Crystal, Space group, Case, Functional, Remark, Result, experiment
Mn3Fe3Ga2, Amm2, +3% isotropic strain within the (010) plane, LDA, -, density of states within about 0.2 eV of the Fermi energy 1.112 states/eV per atom; spin polarisation in the vicinity of the Fermi level 29.25 %; largest atomic spin magnetic moment 1.710 μB, -
Li5BiO, F-43m, at 8 GPa, PBE+D3(BJ), -, average electron effective mass 0.11 m_e, -
tetragonal Ru2Si3, -, +1.5% isotropic strain within the (001) plane, SevenNet-l3i5 (machine-learned potential), -, mean atomic volume 14 A^3/atom, unstrained Ru2Si3 (P-4c2): volume 13.47 Å³/atom (diffraction)
In3AlGa2N6, P31m, -, HSE06@PBE, -, theoretical VBM–CBM gap 1.5 eV, -
Li3Ge, Fm-3m, -, PBE, -, mean atomic volume 15 A^3/atom, -
6H-SiC, P63mc, starting from P63mc structure 1, r2SCAN, -, theoretical VBM–CBM gap 2.4 eV, "band gap 3.0 eV (6H, UV-Vis-NIR transmission)"
Ca3Sc2N4, C2/c, -, PBEsol, -, theoretical Eg^dir 2.376 eV, -
tetrataenite (NiFe), -, -, optB88-vdW, -, total magnetic moment per atom 1.6 μ_B/atom, "Fe0.5Ni0.5 (alloy, Fm-3m): saturation moment per atom 1.69 μB (experimental value quoted from Swartzendruber et al.)"
spinel CdCr2S4, Fd-3m, +0.5% isotropic strain within the (001) plane, HSE06, -, theoretical VBM–CBM gap 2.0 eV, "unstrained CdCr2S4 (spinel, Fd-3m): optical gap 1.6 eV (300 K, approximate)"
Fe2Mo, P63/mmc, -, PET-OMat-S (machine-learned potential), -, mean atomic volume 12 A^3/atom, -
Mo2AlC MAX phase, -, -, MACE-MPA-0 (machine-learned potential), -, mean atomic volume 13 A^3/atom, -
Hg4SSe2Te, P3m1, -, PBEsol, -, a-axis length 4.353 angstrom; c-axis length 14.29 angstrom; mass per unit volume 7.932 g/cm^3; mean distance to the closest neighbouring atom 2.635 angstrom, -
ordered Ge0.25Si0.75, R3m, +4.5% isotropic strain within the (0001) plane, GW (G0W0@PBE), doubtful: a single step from semilocal orbitals may not be sound here, theoretical VBM–CBM gap 0.3 eV, -
CuGaSeTe, Cm, -, TPSS, doubtful: it includes the strain energy of another functional's geometry, formation enthalpy -0.1 eV atom⁻¹, -
MoReS2Se2, P-6m2, "biaxially strained by +1.6% in the (0001) plane, cell otherwise fixed", LDA, -, density of states within about 0.2 eV of the Fermi energy 0.461 states/eV per atom, -
zinc-blende ZnS, F-43m, "-3.6% biaxial strain in the (001) plane, other dimensions held", GW (G0W0@LDA), -, theoretical VBM–CBM gap 3.7 eV, "unstrained ZnS (zincblende, F-43m): band gap 3.66 eV (300 K, direct)"